Calculated properties

LiNbO3-type ZnGeO3 [R3c] by DD-RSH-CAM → calculated energy band gap 4.92 eV
Ti3MoAl2 [No. 164], uniaxial ε_[0001] = +1.5%, ε⊥ = 0 by MS-B86bl (remark: doubtful: the average over energy may be far from the value at the Fermi level itself, and can even change the other way) → density of states N(E) averaged over approximately EF ± 0.2 eV 0.418 states/eV per atom
N [No. 20], pressure: 1 GPa by M06-SX → photon energy at which the absorption coefficient reaches 10 μm⁻¹ 10.81 eV, R(589 nm) 2.773 %, optical constant n at 589 nm 1.400, extinction coefficient k at 589 nm 0.000, optical constant n at 193 nm 1.470, extinction coefficient k at 193 nm 0.000 [measured: N2 (solid) at ambient pressure: refractive index = 1.22 (4 K)]
HfZr7 [No. 71], (100) in-plane biaxial strain of +2.4% by GGA-PBEsol → atomic volume 22.9 Å³/atom
Zr2TaS5Te [Cm], -0.5% biaxial strain in the (001) plane by r²SCAN+D3(BJ) → lattice constant a 18.67 angstrom, b 3.570 angstrom, c 6.233 angstrom, theoretical density 5.207 g/cm3, avg. NN distance rNN 2.538 angstrom, d_min(Te–first shell) 2.885 angstrom
Mn3CoSn4 [No. 123] by rSCAN → magnetic moment per atom 1.34 Bohr magnetons per atom
PuCl3, 2D form by HSE → magnetic moment per atom 1.25 Bohr magnetons per atom
Cu2CdSnSe4 [No. 25], strained +4.5% in shear between [001] and [010] by GGA-PBEsol → density of states N(E) averaged over approximately EF ± 0.2 eV 0.099 states/eV per atom, strain energy 4.309 meV per atom, shear stress τ 1.267 GPa
hexagonal ZnTe [No. 186], under uniaxial strain of +2% in the [11-20] direction by rMGGAC → electron band mass 0.24 m₀ [measured: unstrained ZnTe (F-43m): electron mass = 0.13 m_e]
Ag2CuPbSe4 [I-4] by GAM → density of states N(E) averaged over approximately EF ± 0.2 eV 0.599 states/eV per atom
NbSn4S6Se4 [No. 156], strained +3.6% in shear between [11-20] and [1-100] by HSE06+D3(BJ) → calculated energy band gap 0.00 eV
CaVI4 [No. 10] by rev-vdW-DF2 → incompressibility 17 GPa